Computed values

Compound, Space group, System, Theory, Remark, Result, experiment
RbTaSe2, P-6m2, -, PET-OMat-S+D3(BJ) (machine-learned potential), -, C44 41.22 GPa; Poisson's ratio from the Hill-averaged bulk and shear moduli 0.239; longitudinal wave velocity of the polycrystalline aggregate 4.004 km s⁻¹; transverse elastic wave velocity in the polycrystal 2.345 km s⁻¹; Debye characteristic temperature from elastic data 272.0 K, -
GaIn4As5, Cm, -, N12, -, volume per atom 26.9 Å^3/atom, -
CuAu-ordered CuInS2, P-4m2, -, PET-MAD-S 1.6+D3(BJ) (machine-learned potential), -, Hill shear modulus 22.94 GPa; isotropic Young's modulus in the Voigt–Reuss–Hill (VRH) scheme 62.40 GPa; C11 120.8 GPa; C12 41.17 GPa; C13 64.44 GPa; C33 88.71 GPa, -
LaCuOS, P4/nmm, -, evGW@r2SCAN, -, calculated energy band gap 3.41 eV, band gap = 3.1 eV
WRu2Li, Fm-3m, -, PBEsol, -, electron-phonon resistivity at 300 K 20.9 μΩ cm, -
Ga2AlBi3, Pmm2, -, r²SCAN, -, density of electronic states g(E) within roughly 0.4 eV on either side of the Fermi level 0.070 states/eV per atom, -
Mg2V2O7, C2/m, -, r²SCAN, doubtful: two programs disagree under PBEsol, ε_s 40.5, "Mg2V2O7 (P-1): static permittivity = 10.5 (polycrystal, microwave dielectric measurement)"
MgZr2Au3, P4/mmm, in the MgTi2Au3 lattice, r²SCAN, -, density of electronic states g(E) within roughly 0.2 eV on either side of the Fermi level 0.651 states/eV per atom, -
Y2Sc2AlN5, Immm, -, PBEsol, doubtful: the gap is so narrow that the bands may be inverted, m_e* 0.26 m₀, -
Au2AgZn, P4/mmm, P = 16 GPa, HSE06, -, density of electronic states g(E) within roughly 0.2 eV on either side of the Fermi level 0.239 states/eV per atom; ⟨v_F⟩ 11.47 10⁵ m/s, -
Rb3AuBr2, Immm, -, HSE06, -, calculated direct band gap 3.915 eV, -
SrCaO4, C2, -1.5% biaxial strain in the (001) plane, r²SCAN, -, calculated direct band gap 3.953 eV, -
LaCo4Ga, Cmmm, -, r²SCAN, -, cell parameter a 5.021 Å; unit-cell edge length b 9.281 Å; unit cell dimension c 4.000 Å; mass density 7.918 g/cc; average nearest-neighbor distance 2.525 Å; average distance between Ga and its 8 nearest neighbours 2.664 Å, -
As2S3, Pnma, -, HSE06+D3(BJ), -, calculated direct band gap 1.923 eV, "As2S3 (phase not stated): smallest direct gap = 2.9 eV (single crystal, 10 K, strong direct-transition edge, optical absorption)"
CaC2N2Se2, C2/c, +2.4% uniaxial strain along [010], PBEsol, -, volume per atom 18.3 Å^3/atom, -
Na2InI3, Immm, -, PET-MAD-S 1.6 (machine-learned potential), -, lowest optical phonon frequency at Γ (imaginary shown as negative) 26.00 1/cm, -
BaCuGa, P4/nmm, -, PBEsol, -, ΔE_f -0.25 eV atom⁻¹, -
InGa2As3, C2221, -, GFN1-xTB (tight binding), -, volume per atom 24.2 Å^3/atom, -
InGeSb, P63mc, in the InSnSb lattice, r²SCAN, without LO-TO splitting, highest Γ-point phonon frequency 156 1/cm, -
Ba2AgAuO4, C2/m, -, r²SCAN, doubtful, ε_s 16.8, -
FrNa2AsO4, I-42m, -, LDA, -, volume per atom 16.4 Å^3/atom, -
SnGe2STe2, Cm, -, PBEsol, -, volume per atom 25.4 Å^3/atom, -
Sr3CaAg6In2, Pm, -, PBEsol, -, volume per atom 25.0 Å^3/atom, -
AlGa3Se4Te2, Cm, -, PET-MAD-S 1.6+D3(BJ) (machine-learned potential), -, Hill shear modulus 20.85 GPa; isotropic Young's modulus in the Voigt–Reuss–Hill (VRH) scheme 51.41 GPa; Poisson's ratio from the Hill-averaged bulk and shear moduli 0.233; longitudinal wave velocity of the polycrystalline aggregate 3.472 km s⁻¹; transverse elastic wave velocity in the polycrystal 2.048 km s⁻¹; Debye characteristic temperature from elastic data 225.3 K, -
SrAgO2, P4/mmm, -, SCAN, -, volume per atom 14.8 Å^3/atom, -
Sr2HfZrO6, Cm, -, r2SCAN+D3(BJ)-ATM, doubtful, directional harmonic mean hole mass ⟨1/m_h*⟩⁻¹ 3.005 m₀, -
Al2Ga2N2AsSb, Pmm2, -, PET-MAD-S 1.6 (machine-learned potential), -, highest zone-center phonon frequency of the computed cell 761.6 1/cm, -
HfRhSi2, Pmn21, -, r2SCAN+rVV10, -, volume per atom 14.8 Å^3/atom, -
AcSCl, F-43m, -, BEEF-vdW, without LO-TO splitting, highest Γ-point phonon frequency 214 1/cm, -
LaFBr2, P63/mmc, +1.5% strain applied along the [11-20] axis, rVV10, -, calculated direct band gap 3.340 eV, -
GeSn4S5, R-3m, -, HSE06, -, volume per atom 23.5 Å^3/atom, -
B2CSe, I-42d, on the lattice of B2CS, evGW0@r2SCAN, -, calculated energy band gap 1.59 eV, -